Computed values

compound	symmetry	system	method	remark	result	observed
Mg5SnSe4Te2	#156	-	EV93	-	electron effective mass 0.98 m_e	-
Ni7Mn	#225	at p = 8 GPa	PBEsol+SOC	-	DOS within ~0.2 eV of EF 1.258 states/eV per atom; highest spin magnetic moment among all atomic sites 3.077 μB; largest single-atom μ_orb (magnitude) 0.061 μB	-
Al4GaSbAs4	#44	-	PET-OMAD-S (machine-learned potential)	-	modulus of rigidity (Hill average) 34.70 GPa; polycrystalline Young's modulus (Hill) 87.87 GPa; Poisson's ratio (Voigt–Reuss–Hill average) 0.266; empirically predicted hardness HV 5.240 GPa; polycrystalline longitudinal sound velocity 5.120 km s⁻¹; speed of sound (shear waves, polycrystal) 2.890 km s⁻¹	-
AlGa6N3As4	#160	-	PET-OMat-S (machine-learned potential)	-	stiffness matrix element C44 38.22 GPa; Poisson's ratio (Voigt–Reuss–Hill average) 0.286; empirically predicted hardness HV 5.934 GPa; polycrystalline longitudinal sound velocity 5.061 km s⁻¹; speed of sound (shear waves, polycrystal) 2.769 km s⁻¹; Debye temperature derived from elastic moduli 349.4 K	-
MnNi6In	P4/mmm	-	r2SCAN+SOC	-	total magnetic moment per atom 0.81 μ_B/atom	-
NiPtCoFe	#47	-	EAM (force field)	-	modulus of rigidity (Hill average) 51.72 GPa; polycrystalline Young's modulus (Hill) 142.0 GPa; Poisson's ratio (Voigt–Reuss–Hill average) 0.372; polycrystalline longitudinal sound velocity 4.416 km s⁻¹; speed of sound (shear waves, polycrystal) 1.991 km s⁻¹; Debye temperature derived from elastic moduli 294.2 K	-
Sn2MgSe3	#12	C2/m ordering	MACE-MPA-0 (machine-learned potential)	-	V/N 25.8 Å^3/atom	-
Fe2BaSb4O14	#15	-	HLE17	-	highest spin magnetic moment among all atomic sites 4.009 μB	-
CdZnCo4Mg6Si4	#8	-	GGA-PBEsol	-	V/N 15.1 Å^3/atom	-
ZnCdSeTe	#9	-	GGA-PBEsol	-	lattice constant a 8.611 Å; cell length b 8.612 Å; unit cell dimension c 7.358 Å; calculated density 5.723 g/cc; avg. NN distance rNN 2.546 Å; interaxial angle β in the conventional cell 125.2 °	-
Sn2BiScCa2O9	#65	-	GGA-PBEsol	-	V/N 13.2 Å^3/atom	-
PdPt9Mg2	#123	-	GGA-PBEsol	-	calculated electronic band gap 0.00 eV	-
Hg4Mg2Se5S	#1	-	r²SCAN	-	calculated electronic band gap 0.44 eV	-
α-Pd3Nb	-	-	MACE-MPA-0 (machine-learned potential)	-	V/N 15.7 Å^3/atom	volume = 15.01 Å³/atom (diffraction)
Rh3CaGe2	#191	uniaxial strain ε = -2% along [0001]	OFR2	-	V/N 16.8 Å^3/atom	-
Cr4ZrSe8	P-3m1	-	GGA-PBEsol	-	total magnetic moment per atom 0.83 μ_B/atom	-
C3H20Cl2N2O5Pt	#2	at p = 2 GPa	r2SCAN+D3(BJ)	-	V/N 8.1 Å^3/atom	C3H20Cl2N2O5Pt (P-1) at ambient pressure: volume = 9.32 Å³/atom (150 K, diffraction)
W5V3	#229	uniaxial [111] strain of +2.4%, laterally clamped	GGA-PBEsol	-	DOS within ~0.2 eV of EF 0.570 states/eV per atom; tension-positive uniaxial stress 9.024 GPa	-
Cu5Pt	#123	-	HSE	-	V/N 12.6 Å^3/atom	-
CdAg2GeSe2Te2	#42	-	OFR2	doubtful: it includes the strain energy of another functional's geometry	ΔHf -0.22 eV per atom	-
Mg3Zn2CdS3Se3	Cm	-	HSE	-	calculated minimum direct band gap 2.812 eV	-
C	#227	-	HSE	-	V/N 5.6 Å^3/atom	volume = 5.67 Å³/atom (303 K, diffraction)
C6H13ClN2	#36	at p = 3 GPa	HSE06+D3(BJ)	-	V/N 7.0 Å^3/atom	C6H13ClN2 (Cmc21) at ambient pressure: volume = 8.63 Å³/atom (295 K, diffraction)
Ti7Ir	#225	-	SevenNet-l3i5 (machine-learned potential)	-	ΔHf -0.22 eV per atom	-
Bi3SbSe2Te4	#6	ε_biax = +1% in the (010) plane	r2SCAN50	-	calculated minimum direct band gap 2.289 eV	-
AlGa4CuTe8	#111	uniaxial strain ε = +3% along [001]	rVV10	-	calculated electronic band gap 0.18 eV	-
Be3ZnSTe3	R3m	-	PET-OMat-S (machine-learned potential)	-	modulus of rigidity (Hill average) 36.04 GPa; polycrystalline Young's modulus (Hill) 89.28 GPa; stiffness matrix element C11 109.0 GPa; stiffness matrix element C12 31.64 GPa; stiffness matrix element C13 27.99 GPa; stiffness matrix element C33 119.0 GPa	-
Cu2ZnSnS4	Ama2	+1.6% uniaxial strain along [100]	r²SCAN	-	DOS within ~0.4 eV of EF 0.280 states/eV per atom; energy relative to the unstrained structure 1.004 meV atom⁻¹; tension-positive uniaxial stress 0.885 GPa	-
Hg4ZnSeTe4	#44	-	r²SCAN	-	calculated electronic band gap 0.00 eV	-
Cd3STe2	#44	-	GGA-PBEsol	-	electron effective mass 0.06 m_e	-
Zn2Rh4HfLi	#123	-	DFT-LDA	-	DOS within ~0.2 eV of EF 0.537 states/eV per atom	-
Au3K2CsSb2	#166	-	WC	-	stiffness matrix element C13 15.74 GPa; stiffness matrix element C33 40.43 GPa; stiffness matrix element C44 14.71 GPa; Poisson's ratio (Voigt–Reuss–Hill average) 0.275; polycrystalline longitudinal sound velocity 2.304 km s⁻¹; speed of sound (shear waves, polycrystal) 1.284 km s⁻¹	-